Calculated properties

Compound  Space group  System  Method  Remark  Result  measured
CsCl-type RuSi  Pm-3m  neutral C interstitial, 32-atom cell  GGA-PBEsol  -  largest host-atom relaxation distance 0.332 Å  -
In2 Sb2 Se5 Te1  -  isolated sheet  GGA-PBEsol  -  mean NN distance 2.767 Å; thickness between the outermost atoms 6.735 Å; a-axis length 4.023 Å; b-axis lattice constant 6.969 Å; mean interatomic distance between tellurium and its 3 nearest neighbouring atoms 3.021 Å; mean interatomic distance between selenium and its 3 nearest neighbouring atoms 2.767 Å  -
La3 N4 Y1  No. 221  -  PET-OMat-S (machine-learned potential)  doubtful: the cell and its end members may not have kept one structure  excess enthalpy over a mechanical mixture of Fm-3m LaN and Fm-3m YN 56.23 meV per atom  -
Ga3 S2 Sb3 Se6 Te1  -  isolated sheet  GGA-PBE  -  hole effective mass (harmonic mean over directions) 0.355 m_e  -
orthorhombic calcium chloride(001) slab  No. 58  10.3-Å-thick slab  DFT-LDA  -  conduction band minimum below the vacuum level 2.15 eV  -
Sc2InAl2N5  C2/m  -  GGA-PBEsol  -  calculated band gap 0.81 eV  -
Al3PAs2  I-4m2  (100) surface, 9.9 Å film  SevenNet-0 (machine-learned potential)  -  surface energy γ 0.66 J/m^2  -
Ge1 Si1 W1(010) slab  No. 63  4.0-Å-thick slab  GGA-PBE  -  density of states within about 0.2 eV of the Fermi energy 0.424 states/eV per atom  -
SeO2  Pmc21  P substituting for O (site 1 of 3), 1 in 16  PBE+D3  -  M_tot per cell 1 μB; largest atomic spin magnetic moment 0.702 μB  -
sodium zinc antimonide(100) slab  No. 129  4.4-Å-thick slab  WC  -  surface energy γ 0.49 J/m^2  -
Co1 Fe3 Ni1 Pd1(010) slab  No. 38  3.6-Å-thick slab  GGA-PBEsol  -  vacuum work function 4.70 eV  -
PdNi  R-3m  (10-10) surface, 6.1 Å film  GGA-PBEsol  -  density of states within about 0.2 eV of the Fermi energy 1.621 states/eV per atom; spin polarization around the Fermi energy -72.36 %; largest atomic spin magnetic moment 0.860 μB  -
Cr1 N4 Ti3  No. 123  -  vdW-DF2  -  density of states within about 0.4 eV of the Fermi energy 0.427 states/eV per atom; spin polarization around the Fermi energy 2.62 %; largest atomic spin magnetic moment 2.462 μB  -
tantalum nitride  -  film, in (10-10) orientation,, ca. 8 Å thick, outermost tantalum exchanged for tungsten  GGA-PBEsol  -  vacuum work function 4.59 eV  -
C2 Nb1 Ta1(11-20) slab  No. 187  7.6-Å-thick slab  GGA-PBE  doubtful: it includes the strain energy of another functional's geometry  surface energy γ 2.62 J/m^2  -
CrB-type ZrNi  -  -  PW91  -  average volume per atom 16.7 Å^3/atom  volume = 16.65 Å³/atom (diffraction)